{"compound": "Na3PS4", "space_group": "Pmn21", "system": "on the lattice of Ag3PS4", "method": "HSEsol", "calculated energy band gap [eV]": 3.6, "measured": "unstrained Na3PS4 (P-421c): band gap 4.05 eV (powder, UV-vis diffuse reflectance)"}
{"compound": "Ga2Al2As3P", "space_group": "Fmm2", "method": "SCAN", "calculated energy band gap [eV]": 1.5}
{"compound": "TiNbMoZn", "space_group": "P4mm", "method": "LDA", "remark": "without LO-TO splitting", "top zone-centre optical mode [cm-1]": 281}
{"compound": "La6IrO12", "space_group": "R-3", "system": "+2.4% uniaxial strain along [0001]", "method": "r2SCAN+D3(BJ)-ATM", "atomic volume [Å^3/atom]": 16}
{"compound": "SrAuIn2Ge", "space_group": "I4mm", "method": "BEEF-vdW", "remark": "without LO-TO splitting", "top zone-centre optical mode [cm-1]": 182}
{"compound": "LiLuSeTe", "space_group": "P3m1", "method": "PBEsol", "hole effective mass m_h* harmonically averaged over directions [m₀]": 0.307, "VRH shear modulus G [GPa]": 11.27, "isotropic Young's modulus in the Voigt–Reuss–Hill (VRH) scheme [GPa]": 30.79, "elastic stiffness coefficient c11 [GPa]": 75.72, "elastic stiffness coefficient c12 [GPa]": 25.30}
{"compound": "MgMoIr2", "space_group": "P4/mmm", "method": "HISS", "calculated energy band gap [eV]": 0.0}
{"compound": "Hf3VCN3", "space_group": "Pmmm", "system": "on the lattice of Hf3TiCN3", "method": "SCAN+rVV10", "remark": "doubtful: the run may have ended in a false, metastable or unconverged electronic or spin state", "average DOS within approximately ±0.2 eV of the Fermi level [states/eV per atom]": 0.468, "maximum spin magnetic moment on a single atom [μ_B]": 0.042}